First-principles data

Q: What does r²SCAN give for cubic Co7Ir (Fm-3m, No. 225)?
A: The magnetic polarization J is 1.80 T and the spin polarization at E_F is -50 %.

Task: estimate the r²SCAN result for monoclinic Ba3InSi (C2/m, No. 12).
Answer: magnetic moment per atom 0.0 μB/atom

Task: estimate the r²SCAN result for monoclinic K4CdZnGe2 (C2/m, No. 12).
Answer: K 3p PDOS per atom integrated over occupied states 6.0, VBM-referenced center of mass of the occupied K 3p partial DOS -15.37 eV, Cd 4d PDOS per atom integrated over occupied states 10, VBM-referenced center of mass of the occupied Cd 4d partial DOS -9.03 eV, Zn 3d PDOS per atom integrated over occupied states 10 and VBM-referenced center of mass of the occupied Zn 3d partial DOS -7.12 eV

Task: estimate the r2SCAN+rVV10 result for orthorhombic La5Si2Bi2 (Cmce, No. 64).
Answer: La 5d PDOS per atom integrated over occupied states 2.1, occupied La 5d band center relative to the Fermi level -1.89 eV, La 4f PDOS per atom integrated over occupied states 0.1, occupied La 4f band center relative to the Fermi level -1.51 eV, Si 3p PDOS per atom integrated over occupied states 2.9 and occupied Si 3p band center relative to the Fermi level -2.03 eV

Q: What does r2SCAN+U give for rutile-type ferrous fluoride?
A: The electron density-of-states effective mass is 0.53 mₑ, the effective DOS N_c (T = 300 K) is 9.7e+18 cm^-3, the E(next same-spin CB) − E(lowest CB) is 0.65 eV, the hole effective mass is 37 mₑ, the m*_DOS,h is 36 mₑ and the 300 K effective density of valence-band states N_V is 5.5e+21 cm^-3.

Task: estimate the r²SCAN result for orthorhombic Zr3MnRh2 (Cmmm, No. 65).
Answer: nearest-neighbour Zr–Mn distance 2.75 Å and nearest-neighbour Zr–Rh distance 2.83 Å

Q: What does r²SCAN give for the 119Sn Mössbauer spectrum of Sc6Sn2C (Fm-3m)?
A: The δ(Sn) relative to CaSnO3 or SnO2 is 1.58 mm/s and the QS(Sn) is 0.00 mm/s.

Task: estimate the r2SCAN+rVV10 result for tetragonal In2GaBi (P4/mmm, No. 123).
Answer: ρ × λ (worst axis) 12.5 ×10⁻¹⁶ Ω m²

Task: estimate the r2SCAN+U result for cubic K4ZnPu3O12 (Im-3m, No. 229).
Answer: EFG V_zz (K) 0.40 ×10²¹ V/m², asymmetry parameter η of the K EFG tensor 0.82, K NQCC (absolute value) 0.577 MHz, highest pure quadrupole resonance frequency of potassium 0.319 MHz, EFG V_zz (Zn) -1.45 ×10²¹ V/m² and asymmetry parameter η of the Zn EFG tensor 0.09

Q: What does r²SCAN give for orthorhombic Ti4CBi2 (Pbam, No. 55)?
A: The average QTAIM charge of Ti is 1.24 e, the average QTAIM charge of C is -2.34 e and the average QTAIM charge of Bi is -1.32 e.

Q: What does r²SCAN give for triclinic Y3Os2O10 (P-1, No. 2)?
A: The magnetic polarization J is 0.066 T and the spin polarization at E_F is 100 %.

Task: estimate the r²SCAN result for tetragonal MgZr2Pt2 (P4/mbm, No. 127) (remark: metallic, and in good metals electrons carry most of the heat).
Answer: Pugh's ductility index (B/G) 3.02, speed of sound (longitudinal) 4.53 km s⁻¹, shear wave velocity 2.17 km s⁻¹, Debye velocity 2.44 km s⁻¹, Debye temp. 271 K and minimum lattice thermal conductivity 0.68 W m⁻¹ K⁻¹

Task: estimate the r2SCAN+rVV10 result for Rb3CaPb2Cl9 (P-3m1).
Answer: effective mass of electrons 0.86 mₑ

Q: What does r2SCAN+rVV10 give for triclinic C9H6N2O5 (P-1, No. 2)?
A: The C 2p PDOS per atom integrated over occupied states is 2.3, the VBM-referenced center of mass of the occupied C 2p partial DOS is -5.11 eV, the H 1s PDOS per atom integrated over occupied states is 0.6, the VBM-referenced center of mass of the occupied H 1s partial DOS is -5.76 eV, the O 2p PDOS per atom integrated over occupied states is 4.5 and the VBM-referenced center of mass of the occupied O 2p partial DOS is -3.28 eV.

Task: estimate the GW (G₀W₀@r2SCAN) result for monoclinic Na2ZnGeO4 (Pc, No. 7).
Answer: calculated direct band gap 5.74 eV, QP renormalization factor Z_VBM 0.77, Z_CBM 0.85, calculated band gap including spin-orbit coupling 5.67 eV and calculated direct band gap with SOC 5.74 eV

Task: estimate the r²SCAN result for tetragonal CaRu2B2 (I4/mmm, No. 139).
Answer: nearest-neighbour Ru–B distance 2.08 Å and nearest-neighbour Ca–B distance 3.06 Å

Q: What does r²SCAN give for monoclinic LaVO2(IO3)4·H2O (P2_1, No. 4)?
A: The effective mass of electrons is 26.00 mₑ.

Task: estimate the r²SCAN result for orthorhombic ScPtGa2 (Cmcm, No. 63).
Answer: unscreened intraband plasma energy 4.30 eV, minimum unscreened plasma energy over polarizations 3.75 eV, lowest volume plasmon energy E_p 14.77 eV, solar absorptance at zero transmittance 44 %, visible transmittance T_vis at a film thickness of 10 nm 23 % and width of the energy range where the principal components of Re ε differ in sign 0.00 eV

Q: What does r²SCAN give for RbNaNpF6 (P-31c)?
A: The formation energy per atom is -3.6 eV/atom.

Q: What does r²SCAN give for monoclinic ScHfCo (C2/m, No. 12)?
A: The modulus of elasticity in shear is 42.1 GPa, the elastic modulus (E) is 110 GPa, the Poisson's ratio (μ) is 0.31, the mass density is 8.38 g/cm^3, the bulk modulus B is 95.2 GPa and the universal anisotropy is 0.46.

Q: What does r2SCAN shifted to the HSE06 gap give for rhombohedral GaRhO3 (R-3, No. 148)?
A: The ordinary-ray index of refraction at a wavelength of 589 nm is 2.47 and the index of refraction along c at a wavelength of 589 nm is 2.55.

Q: What does r2SCAN+U+rVV10 give for tetragonal Rb2AgCuCl6 (I4/mmm, No. 139)?
A: The EFG V_zz (Rb) is 0.34 ×10²¹ V/m², the asymmetry parameter η of the Rb EFG tensor is 0.30, the Rb NQCC (absolute value) is 1.09 MHz, the highest pure quadrupole resonance frequency of rubidium is 0.552 MHz, the EFG V_zz (Ag) is 3.06 ×10²¹ V/m² and the asymmetry parameter η of the Ag EFG tensor is 0.09.

Q: What does r²SCAN give for hexagonal MgVB4 (P6/mmm, No. 191) (remark: With all its spins parallel, the crystal lies 41 meV per spin above this order in r2SCAN, which is far less than in the model. So its spins don't follow the model, and none of these values can be relied on)?
A: The mean V spin moment together with the spin it induces in its surroundings is 0.93 μB.

Q: What does r²SCAN give for orthorhombic Cs2TiO(P2O7) (Pnma, No. 62)?
A: The volume is 18 Å³/atom.
Experimentally, it has a volume of 17.80 Å³/atom (293 K, diffraction).

Q: What does r²SCAN give for monoclinic Sr5Al (C2/m, No. 12)?
A: The plasma energy is 1.88 eV, the rms electron group velocity at E_F is 2.91 ×10⁵ m/s, the figure of merit ρ_0λ is 48.8 ×10⁻¹⁶ Ω m², the minimum plasma frequency is 1.12 eV, the maximum plasma energy ħω_p is 2.60 eV and the resistivity × MFP along the best axis is 33.0 ×10⁻¹⁶ Ω m².

Task: estimate the r²SCAN result for La2MgAl3 (R-3m).
Answer: modulus of elasticity in shear 42.9 GPa, elastic modulus (E) 104 GPa, Poisson's ratio (μ) 0.21, mass density 4.51 g/cm^3, bulk modulus B 60.8 GPa and universal anisotropy 0.02

Q: What does r²SCAN give for tetragonal La2Rh3IrGa4 (P-4m2, No. 115)?
A: The plasma energy is 4.32 eV, the rms electron group velocity at E_F is 5.54 ×10⁵ m/s, the figure of merit ρ_0λ is 15.9 ×10⁻¹⁶ Ω m², the minimum plasma frequency is 3.28 eV, the maximum plasma energy ħω_p is 5.87 eV and the resistivity × MFP along the best axis is 9.27 ×10⁻¹⁶ Ω m².

Q: What does r2SCAN+rVV10 shifted to the HSE06 gap give for orthorhombic Ba2CuNpS5 (Cmc2_1, No. 36)?
A: The refractive index n along [100] at λ = 589 nm is 2.52, the refractive index n_b at 589 nm is 2.33 and the index of refraction along c at a wavelength of 589 nm is 2.22.

Q: What does r²SCAN give for orthorhombic PuRhHg (Cmcm, No. 63)?
A: The magnitude of m_s(Pu) with SOC is 4.39 μB and the magnitude of m_s(Rh) with SOC is 0.18 μB.

Task: estimate the r²SCAN result for trigonal Rb3LiCd2F9 (P-3m1, No. 164).
Answer: μ_Cd 0.11 μB

Task: estimate the r2SCAN+rVV10 result for monoclinic PbRuCl6 (C2/m, No. 12).
Answer: formation energy per atom -1.0 eV/atom

Q: What does r²SCAN give for cubic NiIr2S4 (Fd-3m, No. 227)?
A: The stiffness coefficient c11 is 142 GPa, the stiffness coefficient c12 is 70.6 GPa and the stiffness coefficient c44 is 47.1 GPa.